Crystal	Space group	Case	Method	Remark	Result	lab value
zircon-type LuAsO4	-	P at the As position, 1 out of 8	DFT (PBE)	-	theoretical maximum bandgap in the neighbourhood of the Fermi energy 3.795 eV; theoretical occupied-unoccupied gap 3.795 eV	-
Mn2Sb	P4/nmm	(100) surface, 3.9 Å film	DFT (PBE)	not the ground state	electronic DOS in a window of about ±0.2 eV centered on the Fermi energy 0.897 states/eV per atom; spin polarization near the Fermi level -16.57 %; largest local magnetic moment (spin contribution) 3.707 μB	-
θ-Al2O3	-	(100)-oriented surface, 17.4 Å thick layer	DFT (PBE)	-	average nearest-neighbor distance 1.801 angstrom; film thickness t from the outermost nuclear positions 15.50 angstrom; minimum interatomic distance 1.761 angstrom	-
Hf2SnSiO8	Pmm2	-	DFT (PBE)	doubtful: the cell and its end members may not have kept one structure	energy of mixing ΔE_mix (reference states: HfSiO4 and HfSnO4, both in space group Pmma) 0.834 meV per atom	-
B3 ZnO	-	(110)-oriented surface, 6.5 Å thick layer	DFT (PBEsol)	-	surface energy σ 1.04 J/m²	-
rock-salt HfN	-	(001)-oriented surface, 13.6 Å thick layer	DFT (PBE)	-	electronic DOS in a window of about ±0.2 eV centered on the Fermi energy 0.283 states/eV per atom	-
ZnTe	F-43m	(110)-oriented surface, 6.5 Å thick layer	HSE06@PBE	-	theoretical band gap 2.42 eV	bulk ZnTe (F-43m): band gap 2.3 eV (300 K)
CeCu2SiGe	I4mm	(100)-oriented surface, 4.1 Å thick layer	PBE+D3	-	electronic DOS in a window of about ±0.2 eV centered on the Fermi energy 1.409 states/eV per atom; spin polarization near the Fermi level 71.32 %; largest local magnetic moment (spin contribution) 0.815 μB	-
gamma-NaAlO2	-	-	SevenNet-0 (machine-learned potential)	-	atomic volume 12.9 Å³ per atom	-
α-SnSe	Pnma	sheet, 4 layers	HSE06@PBE	-	ionisation energy 4.64 eV	SnSe (orthorhombic (GeS-type, Pnma)): ionisation energy 4.92 eV ((100) face, XPS secondary cut-off)
TiC	P63/mmc	(0001)-oriented surface, 12.9 Å thick layer	rVV10	-	work function Φ 4.43 eV	TiC (Fm-3m): work function 3.35 eV (thermionic emission)
NiAl	-	(110)-oriented slab, roughly 12 Å in thickness, outermost Al sites occupied by Pt	vdW-DF	-	work function Φ 4.92 eV	-
ordered W0.5Mo0.5	Cmmm	-	PET-MAD-S 1.6 (machine-learned potential)	-	ΔE_f 0.00 eV atom⁻¹	-
WSeTe	-	neutral Te-on-Se antisite in a sheet, periodic cell with 36 atoms	DFT (PBE)	doubtful	ionisation energy 5.20 eV	-
LiNbO3-type MgSiO3	-	neutral Si-on-Mg antisite, periodic cell with 40 atoms	PBE0	-	theoretical occupied-unoccupied gap 4.359 eV	-
FeNiAs4	R-3m	(11-20)-oriented surface, 8.2 Å thick layer	PET-OMat-S (machine-learned potential)	-	surface energy σ 0.60 J/m²	-